Computed values

Compound; Space group; System; Method; Remark; ω_max(Γ) [cm⁻¹]; measured
GaB2P3; P3m1, trigonal; biaxial ε∥ = +0.8%, (0001) plane; r²SCAN; without LO-TO splitting; 766; -
SnGe3Si6; I-4m2; -3% uniaxial strain along [110]; GGA-PBEsol; without LO-TO splitting; 472; -
scandium gallium nitride Sc2GaN3; P2_1/m, monoclinic; -; GGA-PBEsol; without LO-TO splitting; 660; -
copper tin arsenide CuSnAs2; I-42d, tetragonal; -; r²SCAN; without LO-TO splitting; 234; -
potassium lanthanum sulfide; R-3m, rhombohedral; +3% uniaxial deformation along [1-100], cell otherwise fixed; GGA-PBEsol; without LO-TO splitting; 231; -
B5N2As3; R3m; -; GGA-PBEsol; without LO-TO splitting; 991; -
tantalum vanadium carbide Ta2VC; P6_3/mmc, hexagonal; -; r²SCAN; without LO-TO splitting; 656; -
zinc-blende ZnO; -; -; DFT-LDA; without LO-TO splitting; 403; ZnO (P63mc): highest zone-centre phonon 551.7 cm⁻¹ (single crystal, 10 K, inelastic neutron scattering)
fluorite-type In2Pt; -; biaxial ε∥ = -1.2%, (111) plane; r²SCAN; without LO-TO splitting; 143; -
CdY2Ag intermetallic; P4/mmm, tetragonal; using the MgY2Ag cell parameters; r²SCAN; without LO-TO splitting; 142; -
copper zinc telluride CuZn3Te4; P-43m, cubic; biaxial ε∥ = -2%, (110) plane; MACE-MPA-0 (machine-learned potential); without LO-TO splitting; 174; -
BiHgCsBr3Cl3; P1, triclinic; -; GGA-PBEsol; "doubtful: it relaxed to a cell whose proportions differ from the given one's by over 8%; without LO-TO splitting"; 232; -
ordered Ga0.5Al0.5BP2; Amm2, orthorhombic; -; vdW-DF2; without LO-TO splitting; 632; -
In3GaAsPSb2; Cm; -1.5% biaxial strain in the (001) plane; PET-OMAD-S (machine-learned potential); without LO-TO splitting; 336; -
ordered Ta0.5Nb0.5As0.5P0.5; Pc, monoclinic; biaxial ε∥ = +1%, (010) plane; r²SCAN; without LO-TO splitting; 366; -
strontium tin lead silicide Sr2SnPbSi; Pm, monoclinic; biaxial ε∥ = +2.4%, (010) plane; GGA-PBEsol; without LO-TO splitting; 270; -
Zn2Rb2OSe2; C2/m, monoclinic; +2% axial strain in the [100] direction; r2SCAN+D3(BJ); without LO-TO splitting; 634; -
La2GaFeO6; R-3; -; PBE0; "not the ground state; without LO-TO splitting"; 720; -
Ti2Pt3 intermetallic; C2/m, monoclinic; -; MACE-MPA-0 (machine-learned potential); without LO-TO splitting; 243; -
VTa2SiC4; P3m1, trigonal; using the Ta2NbSiC4 cell parameters; HSE; without LO-TO splitting; 655; -
SrPb2SnTe4; P4/mmm; -; MACE-MPA-0 (machine-learned potential); without LO-TO splitting; 125; -
Sc4Co intermetallic; I4/m, tetragonal; +1% biaxial strain in (100), no Poisson relaxation; r²SCAN; without LO-TO splitting; 231; -
ZnAu2SiS2Te2; C2, monoclinic; -; B3LYP; without LO-TO splitting; 516; -
IrPt4 intermetallic; I4/m, tetragonal; -1% axial strain in the [110] direction; MACE-MPA-0 (machine-learned potential); without LO-TO splitting; 163; -